DFT results

* Ti2MnRh2CuGa2 (P-4m2): DFT (PBEsol) lowest ω$_{opt}$(Γ) (< 0 if imaginary) 111.4 cm⁻¹
* Pb$_{2}$Cd$_{2}$SSe$_{3}$ (Cm, No. 8), pressurized to 4.5 GPa: GLLB-SC (remark: doubtful) electron effective mass 0.21 mₑ
* MgCoIrSn (F$\bar{4}$3m, No. 216), +3% biaxial strain parallel to (110), zero out-of-plane strain: vdW-DF-cx calculated bandgap energy 0.00 eV
* Y$_{2}$Al$_{3}$InN$_{6}$ (P1, No. 1): TASK calculated minimum direct energy gap 3.514 eV
* Rh$_{3}$Co$_{4}$Pt (Pmm2, No. 25): mBEEF DOS near E$_{F}$ (about ±0.2 eV) 0.877 states/eV per atom, spin polarization around the Fermi energy -28.67 %, largest on-site spin moment 2.103 Bohr magnetons
* cadmium dolomite (CdMgC$_{2}$O$_{6}$): hybrid DFT (HSE06) calculated bandgap energy 5.71 eV
* Pt$_{6}$GaSn (Fm$\bar{3}$m, No. 225), pressurized to 3 GPa: DFT (r2SCAN) DOS near E$_{F}$ (about ±0.2 eV) 0.476 states/eV per atom
* RuPt3 (P4/nmm): PBEsol+DMFT largest long-lived d-shell local moment in the paramagnetic state 0.128 Bohr magnetons, maximum instantaneous local moment of a d shell 1.603 Bohr magnetons, effective mass enhancement 1.044
* Sc$_{3}$ZrPt$_{2}$ (P4/mmm, No. 123): MACE-MPA-0 (machine-learned potential) heat of formation -0.83 eV/atom
* PbGe$_{3}$ (R3m, No. 160): DFT (r2SCAN) DOS near E$_{F}$ (about ±0.2 eV) 0.105 states/eV per atom
* MnRu2Sb (Fm-3m): DFT (r2SCAN) volume per atom 14.9 Å³/atom
* GeSe (P63/mmc), -2.4% biaxial strain in the (10-10) plane: hybrid DFT (HSE06) calculated bandgap energy 0.00 eV [observed: unstrained GeSe (Pnma): band gap = 1.08 eV (powder, optical reflectance)]
* BeHgSn$_{2}$As$_{4}$ (I$\bar{4}$, No. 82): DFT (r2SCAN) volume per atom 25.2 Å³/atom
* MgPd$_{6}$Al (P4/mmm, No. 123): hybrid DFT (HSE06) heat of formation -0.66 eV/atom
* C2H12B2N2 (P21/c): DFT (r2SCAN) calculated minimum direct energy gap 6.855 eV
* Pd4In3Sn3 (P3m1): BEEF-vdW (remark: doubtful: it includes the strain energy of another functional's geometry) heat of formation -0.34 eV/atom
* Mn2Pd3Au3 (Pmmm): DFT (LDA) calculated bandgap energy 0.00 eV
* AgCN (R3m, No. 160): vdW-DF-C09 elastic modulus C$_{13}$ 30.46 GPa, elastic modulus C$_{33}$ 455.0 GPa, elastic modulus C$_{44}$ 0.64 GPa, Poisson's ratio ν$_{H}$ in the Hill approximation 0.350
* AsS (F$\bar{4}$3m, No. 216): r2SCAN+D3(BJ) mass per unit volume 3.497 g/cm³, mean NN distance 2.546 Å, lattice parameter a 5.879 Å, d$_{min}$(As–any atom) 2.546 Å [observed: AsS (realgar, P21/c): density = 3.48 g/cm³ (specific gravity)]
* AuSbAs (P213), at 1 GPa: LDA+SOC calculated bandgap energy 0.00 eV
* CsAuSe$_{2}$ (P4/mbm, No. 127): WC calculated bandgap energy 0.93 eV
* ZnCdH4F8 (F222): hybrid DFT (HSE06) heat of formation -1.94 eV/atom
* PbO$_{2}$ (Pnma, No. 62), +1% [010] uniaxial strain: DFT (r2SCAN) lattice parameter a 8.041 Å, lattice parameter b 3.557 Å, unit cell dimension c 5.644 Å, mass per unit volume 9.843 g/cm³, mean NN distance 2.217 Å, shortest center-to-vertex distance in the Pb coordination polyhedron 2.214 Å [observed: unstrained PbO2 (plattnerite (tetragonal), P42/mnm): density = 9.4 g/cm³]
* C6H12N2PdS4 (P-1), -3% biaxial strain in the (100) plane, other dimensions held: HSE06+D3 calculated bandgap energy 3.40 eV